## monoclinic AlNbO4 in C2/m, on the lattice of GaNbO4
LDA results
calculated direct band gap: 3.596 eV

## rhombohedral GaScO<sub>3</sub> in R32, under biaxial strain of +2.4% in the (0001) plane, other dimensions fixed
B3LYP+D3(BJ) results
calculated direct band gap: 5.191 eV

## CdZnSe2 in Pmc21
PBE results
calculated direct band gap: 0.737 eV
measured: CdZnSe2 (alloy, F-43m): band gap 2.1 eV (experimental value quoted from Adachi's 2009 compilation)

## ordered In<sub>0.5</sub>Ga<sub>0.5</sub>Te, sheet
HSE06@PBE results
calculated direct band gap: 2.070 eV

## rutile SnO<sub>2</sub> in P4<sub>2</sub>/mnm, +0.75% shear, axes [100] and [001]
GW (G0W0@PBE) results
calculated direct band gap: 1.734 eV
measured: unstrained SnO2 (rutile, P42/mnm): band gap 3.62 eV (298 K)

## cubic BiAlSn<sub>2</sub>O<sub>6</sub> in Fm-3m, under 6 GPa pressure
PBE+D3(BJ) results
remark: doubtful: the gap is so narrow that the bands may be crossed or inverted
calculated direct band gap: 0.745 eV

## rhombohedral ZnCdGe<sub>2</sub>O<sub>6</sub> in R3, with the lattice vectors of CdZnSn<sub>2</sub>O<sub>6</sub>
GW (G0W0@PBE) results
calculated direct band gap: 2.097 eV

## tetragonal ordered Ge<sub>0.25</sub>Si<sub>0.75</sub>O<sub>2</sub> in P-4
PW91 results
calculated direct band gap: 5.010 eV

## rhombohedral ordered ZnS<sub>0.5</sub>Se<sub>0.5</sub> in R3m, uniaxial strain ∥ [0001]: -1.2%
PBE0@PBE results
calculated direct band gap: 3.375 eV

## rhombohedral AlGaSc<sub>2</sub>O<sub>6</sub> in R3
PBEsol results
calculated direct band gap: 4.441 eV

## orthorhombic Cd<sub>2</sub>MgSTe<sub>2</sub> in Imm2, under biaxial strain of +3% in the (100) plane, other dimensions fixed
HSE06@PBE results
calculated direct band gap: 1.287 eV

## monoclinic ordered SnS<sub>1.25</sub>Se<sub>0.75</sub> in Cm, uniaxial strain ∥ [100]: -0.8%
PBEsol results
calculated direct band gap: 0.445 eV
measured: unstrained SnS1.25Se0.75 (alloy, P-3m1): optical gap 1.71 eV (300 K, piezoreflectance)